DFT results

Crystal	Symmetry	Case	Theory	Result	measured
tetragonal BeCu2SiS4	I-42m	(100)-plane biaxial strain: +3%	HSE03	calculated smallest direct gap 2.520 eV	-
fluorite-type SrCl2	Fm-3m	-2.4% [110] uniaxial strain, lateral dimensions fixed	GW (G₀W₀@r2SCAN)	calculated smallest direct gap 8.243 eV	unstrained SrCl2 (Fm-3m): band gap = 7.5 eV (Cl K and L2)
orthorhombic KAuO2	Cmcm	(001)-plane biaxial strain: +0.75%	DFT-HSE06	calculated smallest direct gap 3.738 eV	-
CuAu-ordered GaAlAs2	-	at 8 GPa	DFT (LDA)	calculated smallest direct gap 1.256 eV	-
hexagonal BaPdO3	P6_3mc	uniaxial strain ∥ [11-20]: +2.4%	LMBJ	calculated smallest direct gap 2.999 eV	-
monoclinic Al8P5Sb3	Pm	(010)-plane biaxial strain: +0.75%	DFT-HSE06	calculated smallest direct gap 1.099 eV; energy relative to the unstrained cell 1.265 meV/atom; mean in-plane stress, positive in tension 1.148 GPa	-
tetragonal AlAsO4	I-4	-	HSE06@PBE	calculated smallest direct gap 6.553 eV	-
cubic CaSrSi	F-43m	-	DFT-HSE06	calculated smallest direct gap 0.945 eV	-
orthorhombic MgCdSSe	Pmm2	-	Hartree-Fock	calculated smallest direct gap 8.808 eV	-
orthorhombic SiH3I	Pmn2_1	at 4.5 GPa	TASK	calculated smallest direct gap 3.584 eV	-
monoclinic Zn3PI3	Pm	-	DFT-HSE06	calculated smallest direct gap 3.019 eV	-
Cu3TaS2Te2	Cmm2	-	WC	calculated smallest direct gap 1.663 eV	-
cubic AlN	F-43m	+1.5% [111] uniaxial strain, lateral dimensions fixed	PBE0	calculated smallest direct gap 6.320 eV	AlN (F-43m): smallest direct gap = 5.93 eV (film, spectroscopic ellipsometry)
CaZnOS	P63mc	+1.5% uniaxial strain along [11-20]	DFT-HSE06	calculated smallest direct gap 4.001 eV	CaZnOS (P63mc): optical gap = 4.5 eV (the peak of the host exciton's band, not its onset, at 10 K, by luminescence excitation spectroscopy, on a powder)
ZrSe2	R-3m	-	rev-vdW-DF2	calculated smallest direct gap 1.064 eV	ZrSe2 (P-3m1): smallest direct gap = 1.61 eV
monoclinic In3Ga2P4Sb	Cm	shear strain of +2.25% between the [100] and [010] directions	DFT-PBEsol	calculated smallest direct gap 0.390 eV	-
trigonal Sc2InN3	P-3m1	uniaxial strain ∥ [0001]: -0.5%	WC	calculated smallest direct gap 2.061 eV	-
cubic LaAlCl6	Fm-3m	-	evGW@r2SCAN	calculated smallest direct gap 7.932 eV	-
rhombohedral HgZn4Te5	R3m	at 2 GPa	DFT-HSE06	calculated smallest direct gap 1.432 eV	-
hexagonal KSe	P-6m2	using the RbSe cell parameters	SCAN	calculated smallest direct gap 1.488 eV	-
spinel ZnGa2O4	Fd-3m	-	HSE03	calculated smallest direct gap 4.348 eV	-
monoclinic BaP3	C2/m	-	DFT-HSE06	calculated smallest direct gap 1.359 eV	-
BaPbBO3Br	P3	-	DFT-HSE06	calculated smallest direct gap 5.269 eV	-
rhombohedral ZnHfO3	R-3	-	GW (G₀W₀@r2SCAN)	calculated smallest direct gap 6.038 eV	-